DFT results

## ordered Mg₀.₇₅Cd₀.₂₅ (Pm-3m), (111) face, film thickness 5.0 Å
DFT (PBE) results
remark: doubtful
electronic DOS in a window of about ±0.2 eV centered on the Fermi energy: 0.404 states/eV per atom

## Na₂HCl (R-3m), S on the Cl site (SCl), -0.8% biaxial strain in the (0001) plane (cubic {111}), 1 in 7 substituted
DFT (PBEsol) results
net spin magnetic moment per cell: 0.998 μB
largest atomic spin magnetic moment: 0.424 μB

## TiWRuCu (P4mm), (110) surface, 8.8 Å film
AM05 results
electronic DOS in a window of about ±0.2 eV centered on the Fermi energy: 0.859 states/eV per atom

## NaYBi (I4/mmm), (100) surface, 4.8 Å film
DFT (PBEsol) results
remark: doubtful: the gap is so narrow that the bands may be crossed or inverted
computed band gap E_g: 0.11 eV

## La₂O₃ (P-3m1), -1% biaxial strain in the (0001) plane
PBE0@PBE results
computed max. energy gap near E_F: 6.422 eV
computed energy of the lowest unoccupied state relative to the highest occupied state: 6.422 eV
measured: unstrained La2O3 (P-3m1): band gap 5.4 eV (single crystal, optical absorption edge)

## Al₆TeS₂Se₃, two-dimensional (2D) nanosheet
HSE06+D3(BJ) results
remark: doubtful
E_vac − E_VBM: 6.35 eV

## BaNCSCl (P21/m), (010) surface, 7.0 Å film
r2SCAN meta-GGA results
electron affinity χ: 1.33 eV

## YSc3Al2N6 (Pmm2)
PET-OMat-S (machine-learned potential) results
V/N: 11.2 Å^3/atom

## Nb2CN (Pmmn)
r2SCAN meta-GGA results
electronic DOS in a window of about ±0.4 eV centered on the Fermi energy: 0.391 states/eV per atom

## CoNiSi₄ (I4₁/amd), (110) face, film thickness 5.7 Å
DFT (PBEsol) results
workfunction: 4.94 eV

## Ni2GeSi (P21), (001) surface, 4.6 Å film
DFT-LDA results
electronic DOS in a window of about ±0.2 eV centered on the Fermi energy: 0.419 states/eV per atom

## ordered AlP₀.₅As₀.₅ (P3m1), (11-20) face, film thickness 9.8 Å
r2SCAN meta-GGA results
electron affinity χ: 3.81 eV

## SnSi₅C₆ (P31m)
DFT (PBE) results
V/N: 11.4 Å^3/atom

## Mg₂CdZnO₄ (Pm)
DFT (PBEsol) results
ΔE_f: -1.96 eV per atom

## HfSi₅C₆ (Pm), N on the C site (NC) (site 2 of 6), on 1 of 12 sublattice sites
DFT (PBE) results
substitution energy: -0.36 eV

## GaAlB₂N₄ (P3m1), (11-20) face, film thickness 5.7 Å
DFT (PBEsol) results
E_surf: 0.59 J/m^2

## InGaPAs (Cm), (010) surface, 10.2 Å film
DFT (PBE) results
computed E_g (direct): 1.163 eV

## ordered InTe₀.₅Se₀.₅, P on the Te site (PTe) in a sheet, dopant: P, 25%
DFT (PBE) results
remark: doubtful
E_vac − E_VBM: 5.37 eV

## rock salt AgCl, (001) face, film thickness 5.5 Å
DFT (PBEsol) results
electron affinity χ: 4.56 eV
measured: AgCl (Fm-3m): electron affinity 3 eV

## GaAl4P5 (Imm2), (100) surface, 7.8 Å film
PBEsol+D3(BJ) results
remark: doubtful: it includes the strain energy of another functional's geometry
E_surf: 1.23 J/m^2

## NiSb₂ (Pnnm)
DFT (PBE) results
V/N: 21.6 Å^3/atom
measured: volume 19.00 Å³/atom (diffraction)

## thiospinel NiCo₂S₄
PET-OMat-S (machine-learned potential) results
V/N: 14.5 Å^3/atom

## TaFeP (Pnma)
DFT-LDA results
lattice parameter along the a axis: 6.023 Å
b-axis length: 3.537 Å
cell length c: 6.822 Å
density ρ: 12.24 g cm⁻³
average nearest-neighbor distance: 2.323 Å
minimum nearest-neighbour distance: 2.216 Å

## ordered NiGe₀.₂₅Si₀.₇₅ (Amm2)
r2SCAN meta-GGA results
ΔE_f: -0.34 eV per atom

## Sn₂SiGe₃ (P3m1)
DFT (PBEsol) results
B_0: 60 GPa

## FeCoNi (Imm2)
DFT-LDA results
lattice parameter along the a axis: 2.400 Å
b-axis length: 3.487 Å
cell length c: 7.335 Å
density ρ: 9.385 g cm⁻³
average nearest-neighbor distance: 2.400 Å
minimum nearest-neighbour distance: 2.400 Å

## PbBr2 (P63mc), sheet, 1 layer
rVV10 results
remark: doubtful
hole effective mass m_h* harmonically averaged over directions: 1.604 m_e

## BeSiCTe (R3m), sheet, 2 layers
DFT-LDA results
electronic DOS in a window of about ±0.2 eV centered on the Fermi energy: 0.192 states/eV per atom

## LiCuO (I4/mmm)
DFT (PBEsol) results
computed max. energy gap near E_F: 1.471 eV
computed energy of the lowest unoccupied state relative to the highest occupied state: 1.471 eV

## TiCrC₂ (R-3m), (11-20) face, film thickness 7.3 Å
DFT (PBEsol) results
E_surf: 3.14 J/m^2

## Ti₃VO₈ (C2/m)
PET-OMat-S (machine-learned potential) results
B_0: 207 GPa

## SnPtSe4 (P2/m)
rVV10 results
ΔE_f: -0.35 eV per atom